[HSE06 hybrid DFT] tetragonal LaMo2Si2C [P4/mmm], +2.4% axial strain in the [110] direction: atomic volume = 16.3 Å³/atom
[TASK] tetragonal Ca2LaNbO6 [I4/m] (remark: doubtful): harmonic mean of the directional hole effective masses = 1.699 mₑ
[r²SCAN+D3(BJ)] Li3Pb [Fm-3m], at 3 GPa: atomic volume = 16.2 Å³/atom [lab value: Li3Pb (Fm-3m) at ambient pressure: volume 18.69 Å³/atom (diffraction)]
[r2SCAN meta-GGA] orthorhombic LaScO3 [Pnma], +1.6% biaxial strain in the (001) plane: lowest optical-branch frequency at the BZ center (negative for an imaginary mode) = 90.36 cm^-1, relative permittivity ε_r (electronic contribution, averaged over directions) = 4.613, directionally averaged long-wavelength refractive index = 2.148 [lab value: LaScO3 (Pnma): refractive index 2.11 (film, ellipsometry at 400 nm)]
[WC] orthorhombic Ba2Bi3 [Immm]: N(E) within ~0.2 eV of E_F = 0.449 states/eV per atom
[r2SCAN meta-GGA] triclinic Pb2CdS2Se [P1]: lattice parameter a = 4.258 angstrom, unit cell dimension b = 4.413 angstrom, c lattice constant = 9.111 angstrom, ρ = 6.872 g/cc, mean nearest-neighbor separation = 2.672 angstrom, mean separation ⟨d⟩ between cadmium and its 4 closest neighbors = 2.635 angstrom
[DFT (PBEsol)] cubic NbVMo2 [Fm-3m]: bulk elastic modulus = 236 GPa
[r²SCAN+rVV10] rhombohedral Al2Te3 [R-3m] (remark: without LO-TO splitting): top zone-centre optical mode = 321 cm^-1
[r²SCAN+D3(BJ)-ATM] hexagonal LiCl [P63/mmc]: atomic volume = 19.2 Å³/atom [lab value: LiCl (Fm-3m): volume 17.00 Å³/atom (diffraction)]
[GFN1-xTB (tight binding)] rhombohedral GaAl2BAs4 [R3m] (remark: without LO-TO splitting): top zone-centre optical mode = 598 cm^-1
[PET-OMat-S (machine-learned potential)] trigonal RuAl5 [P-3m1]: single-crystal elastic constant C44 = 31.93 GPa, Poisson's ratio (Hill) = 0.332, longitudinal sound velocity v_l (polycrystalline) = 5.979 km/s, polycrystalline shear wave velocity = 3.002 km/s, Debye characteristic temperature from elastic data = 399.7 K
[DFT (PBEsol)] MgTiF6 [C2/m] (remark: doubtful): average electron effective mass = 5.86 mₑ
[HSE06 hybrid DFT] rock-salt CdO, +1.2% (001) biaxial strain (remark: doubtful): calculated direct band gap = 2.166 eV [lab value: CdO (Fm-3m): smallest direct gap 2.29 eV (polycrystal, optical, degenerate n-type, annealed at 1000 C, Burstein shifted, photocurrent spectroscopy)]
[AM05] tetragonal LaNiZnGe2 [I-4m2], lattice fixed to that of LaPdZnGe2: N(E) within ~0.2 eV of E_F = 0.301 states/eV per atom
[HSE06 hybrid DFT] trigonal ordered Mg0.5Hg0.25Zn0.25Se [P3m1], lattice fixed to that of Mg2HgZnS4: calculated band gap = 1.95 eV
[mBEEF] PtCu2Al2 [Cm]: atomic volume = 13.1 Å³/atom